DFT results

crystal, space group, case, experiment, theory, remark, result
CuCdAlS₃, Cm, potassium atom occupying an aluminum lattice site (KAl), -, "r²SCAN, against HSE06's band edges", -, defect emission peak energy 1.01 eV; classical carrier capture barrier ΔEb 2.13 eV
Rb₂PdS₈, I4₁/acd, -, -, r²SCAN+rVV10, -, calculated VBM–CBM gap 1.37 eV
GdBiBr₆, C2, -, -, r²SCAN+rVV10, -, formation energy per atom -1.45 eV/atom
YPd₂Al₃, P6/mmm, (21-30) face, -, r2SCAN meta-GGA, -, E_surf 1.60 J/m^2
CsPrMnTe₃, Cmcm, -, -, r²SCAN+rVV10, -, cell volume per atom 38.0 Å³ per atom
Co₂Ir, Cmcm, (0 0 1) face, -, r²SCAN+rVV10, -, work function Φ 5.16 eV
In₈As₇PS₃₂, I-4, -, -, HSEsol, -, calculated VBM–CBM gap 2.99 eV
Mg₃CdSe₄, Pmn2₁, -, -, r2SCAN meta-GGA, -, ion-clamped dielectric constant (r²SCAN) 4.65
MoCd₈Zn₇Si₁₆P₃₂, I-4, -, -, r2SCAN meta-GGA, -, cell volume per atom 20.1 Å³ per atom
Cu₂BeSnTe₄, I-4, -, -, an optimally tuned hybrid (PBE-based), -, tuned short-range exact-exchange mixing parameter 29.6 %; spatial spread of the Wannier orbital on which the hybrid functional is tuned 3.31 Å²
Hf₂Ni₂Si₃, Cmcm, "(0 1 0) face, spin-unpolarized", -, r2SCAN meta-GGA, -, E_surf 1.37 J/m^2
fergusonite GdNbO₄, -, (0 1 0) face, -, r²SCAN+rVV10, -, ionisation energy 7.65 eV
Ag₂CdSnTe₃S, Cm, -, -, a search for surface states (r²SCAN+rVV10), "may differ on a face or cut of like energy; a learned potential puts a cut that couldn't be used 0.09 J/m² lower; a narrow gap among heavy atoms, without spin-orbit coupling", calculated surface electronic gap from a semilocal exchange-correlation functional 0.24 eV
Ba2F5, Ibam, -, -, r²SCAN+rVV10, -, formation energy per atom -3.63 eV/atom
BaSrInNbO₆, F-43m, -, -, HSE06 hybrid DFT, -, smallest HSE06 direct gap between the first and second conduction bands near the band edge (up to 5 eV) 0.00 eV
Pd₇TlGe₂, I4/mmm, (0 0 1) face, -, "RPA, on RPBE's structures", -, ΔE_H* (RPA) -0.43 eV; CO adsorption energy (RPA) -1.12 eV; adsorption energy difference (H minus CO) in the random phase approximation 0.70 eV
maricite-type AgMnVO₄, -, -, -, r²SCAN+U, -, ΔG_OH* 0.66 eV
KBaTa₂O₆, Fm-3m, -, -, r²SCAN+rVV10, -, cell volume per atom 13.1 Å³ per atom
magnesiochromite (MgCr₂O₄), -, -, formation enthalpy -1784.1 kJ/mol (298 K), r2SCAN meta-GGA, -, formation energy per atom -2.66 eV/atom
Sr-åkermanite (Sr2MgSi2O7), P-421m, -, -, r2SCAN meta-GGA, -, hole polaron level depth (ε_pol − E_VBM) 2.34 eV; self-trapping energy of the hole polaron 0.972 eV
cubic GaAs, -, -, "band gap 1.42 eV (300 K, bulk)", evGW0 from r²SCAN, -, smallest direct gap from eigenvalue self-consistent GW0 1.52 eV
BaAl₅, P6/mmm, (11-20) face, -, DFT (PBEsol), -, work function Φ 3.79 eV
Fe5Ga2Si, I4/mmm, neutral Fe vacancy, -, r2SCAN meta-GGA, -, vacancy-induced change in total magnetic moment 2.25 μB
Sr₂Ir₃O₈, R-3m, -, -, r2SCAN meta-GGA, -, compression modulus 129 GPa
Ce2Ni21B6, Fm-3m, -, volume 10.50 Å³/atom (diffraction), r2SCAN meta-GGA, -, cell volume per atom 10.3 Å³ per atom
NaCl-type ScS, -, -, density 3.59 g/cm³ (pycnometry), r²SCAN+rVV10, -, density 3.65 g/cm3; cohesive energy of the solid 5.80 eV/atom; total DOS at the Fermi energy 0.503 per eV per atom
BaCuF₄, I4/mcm, -, -, HSE06 hybrid DFT, -, calculated min. direct gap 5.53 eV
HfSnO₄, Cmmm, -, -, a search for surface states (r²SCAN), -, calculated extension of empty surface states into the gap from the conduction band edge 0.92 eV; calculated extent of occupied surface states into the band gap 0.16 eV; calculated total in-gap energy width of surface states 1.07 eV
HfMn₂Al₅, I4/mmm, -, -, r2SCAN meta-GGA, -, density 5.79 g/cm3; decomposition energy (negative if stable) -7 meV per atom; cohesive energy of the solid 4.24 eV/atom; total DOS at the Fermi energy 0.33 per eV per atom
arsenolite (As₄O₆), Fd-3m, niobium atom occupying an arsenic lattice site (NbAs), -, the study of a defect in HSE06 (with r²SCAN+rVV10's lattice and size correction), -, "donor ionisation energy EC − ED calculated with HSE06 2.29 eV; acceptor transition level of the defect above the valence band maximum (HSE06) 4.60 eV; distance of the deepest charge transition level from the closer band edge, calculated with HSE06 2.29 eV"
LaSbO₄, P2₁/c, -, -, r²SCAN+rVV10, -, cell volume per atom 14.5 Å³ per atom
Y₂Fe₅Ni₃B₂, P6mm, (0001) face, -, r2SCAN meta-GGA, -, E_ads(H) from r2SCAN -0.96 eV; E_ads(Cl) from r2SCAN -2.57 eV; r²SCAN adsorption energy difference ΔE_H* − ΔE_Cl* 1.61 eV